compound & symmetry & expt. & functional & remark & formation energy per atom [eV per atom] \\
\hline
orthorhombic Rb₂CuBr₃Cl & Amm2 & - & r2SCAN+rVV10 & not the ground state & -1.53 \\
Ag3PS4 & Pmn21 & - & optB88-vdW & doubtful: it includes the strain energy of another functional's geometry & -0.26 \\
Sc2VMoGa2 & P-4m2 & - & PBEsol & - & -0.40 \\
tetragonal CdSnZn₂Te₄ & I4̄ & - & LDA & - & -0.21 \\
BaAl3Si & I4mm & - & MS2 & doubtful: it includes the strain energy of another functional's geometry & -0.28 \\
orthorhombic In₂Al₂P₃As & Pmm2 & - & rev-vdW-DF2 & doubtful: it includes the strain energy of another functional's geometry & -0.38 \\
MoRhCu & Imm2 & - & HSE06 & - & -0.03 \\
orthorhombic W₂AlNi & Pmm2 & - & MACE-MPA-0 (machine-learned potential) & - & 0.03 \\
CuHg2As2O8 & P-1 & - & LDA & doubtful: it includes the strain energy of another functional's geometry & -0.92 \\
trigonal Ta₃MoZn₂C₂ & P3m1 & - & MACE-MPA-0 (machine-learned potential) & - & -0.32 \\
monoclinic Na₂KPdCl₅F & Cm & - & HSE06 & - & -1.46 \\
tetragonal MnPtCu₂ & I4/mmm & - & vdW-DF-cx & doubtful: it includes the strain energy of another functional's geometry & -0.13 \\
rhombohedral TiNb₃C₃ & R3m & - & PBEsol & - & -0.65 \\
rhombohedral Al₄BAs₃Sb₂ & R3m & - & HSE06 & doubtful: it includes the strain energy of another functional's geometry & -0.16 \\
rhombohedral KHCl₂ & R3̄m & - & vdW-DF2 & - & -1.47 \\
orthorhombic Co₄Al₂InGe & Pmmm & - & rVV10 & doubtful: it includes the strain energy of another functional's geometry & -0.19 \\
tetragonal BaPtSn₃ & I4mm & - & HSE06 & - & -0.76 \\
hexagonal Mg₃Ir₂PtIn₃ & P6̄2m & - & r²SCAN & - & -0.42 \\
orthorhombic Mg₂Cd₂BeSe₅ & Imm2 & - & HSE06 & - & -1.01 \\
Ge3Ga3Sb3Se2S & P31m & - & r2SCAN+D3(BJ)-ATM & - & -0.28 \\
tetragonal Ni₂CuIn & P4/mmm & - & r²SCAN & - & -0.06 \\
orthorhombic Mg₂CdZnS₄ & Amm2 & - & OFR2 & - & -1.15 \\
Cu2PbSTeSe & P21 & - & PET-MAD-S 1.6 (machine-learned potential) & - & -0.25 \\
Al5AsSb4 & Imm2 & - & r²SCAN & - & -0.33 \\
trigonal AgB & P3̄m1 & - & LAK & doubtful: it includes the strain energy of another functional's geometry & 0.48 \\
ZrTiNSe & P-6m2 & - & LAK & - & -1.43 \\
Sc2InAlN4 & Cm & - & PET-OMat-S (machine-learned potential) & - & -1.13 \\
D019 MoCo₃ & - & formation enthalpy = -21.2 kJ/mol (298 K, solid-electrolyte emf data) & vdW-DF-C09 & doubtful: it includes the strain energy of another functional's geometry & -0.12 \\
monoclinic In₂Ga₂AsP₂Sb & P2 & - & PET-OMat-S (machine-learned potential) & - & -0.21 \\
trigonal LaCdSi₂ & P3̄m1 & - & SCAN & doubtful: it includes the strain energy of another functional's geometry & -0.38 \\
LiMgInO3 & Imm2 & - & MACE-MPA-0+D3(BJ) (machine-learned potential) & - & -2.27 \\
tetragonal NbNi₂ & I4/mmm & - & LDA & - & -0.27 \\